Calculated properties

DFT-PBE run on Cd2ZnTe3 (space group I-4m2, No. 119), Cu dopant on a Zn site, 1/5 substitution (remark: doubtful) finished: cell spin magnetic moment = 0.250 μB, maximum local spin moment = 0.064 μB
DFT (LDA) run on 2H-WS2 (space group P63/mmc), sheet, 4 layers finished: calculated band gap E_g = 1.08 eV [lab value: WS2 (monolayer, P63/mmc): band gap = 2.41 eV (monolayer, 20 K, reflectance contrast spectroscopy)]
MACE-MPA-0 (machine-learned potential) run on YTaW4 (space group F-43m), neutral Ta-on-W antisite, 24-atom cell, from the pure elements finished: E_f = 0.27 eV
PBEsol+D3(BJ) run on ordered In0.5Ga1.5O3 (space group R3, No. 146), Mg dopant on a Ga site (site 1 of 3), 1/12 substitution finished: calculated largest gap near E_F = 2.217 eV, calculated E_LUMO − E_HOMO = 0.000 eV [lab value: In0.5Ga1.5O3 (alloy): band gap = 4.55 eV (film)]
DFT-PBE run on AgCuZn3 (space group P3m1, No. 156), (11-20) face, 4.2 Å slab finished: average nearest-neighbor distance = 2.542 Å, slab thickness d between the centres of the outermost atoms = 2.681 Å, closest atom–atom distance = 2.479 Å
DFT-PBE run on ZnPb (space group Pm-3m, No. 221), neutral Zn-on-Pb antisite defect, 32-atom supercell, Pb-rich conditions finished: E_f = -0.63 eV
PBE+D2 run on CsCl-type TiZn, (110) face, 13.2 Å slab finished: vacuum work function = 4.54 eV
PBE+D3(BJ) run on ZrSnS2Se2 (space group Pm, No. 6), 2D sheet, 2 layers thick finished: average nearest-neighbor distance = 2.592 Å, geometric thickness (center to center of the outermost atoms) = 9.198 Å, avg. interlayer spacing = 5.969 Å
DFT-PBE run on CrTiZrN3 (space group Imm2, No. 44), (010) face, 4.4 Å slab finished: net magnetization = 0.46 μB/atom
LDA (VWN) run on PtSeS (space group P3m1), Sb substituting for S (site 2 of 3), 16.7% Sb finished: electronic density of states near the Fermi level (within about 0.4 eV) = 0.239 states/eV per atom
PBE+D3(BJ) run on InGa3Sb2As2 (space group Amm2, No. 38) finished: cell volume per atom = 27.6 Å³/atom
DFT (LDA) run on Ge4Si3C (space group P3m1, No. 156), (11-20) face, 5.6 Å slab finished: vacuum work function = 4.92 eV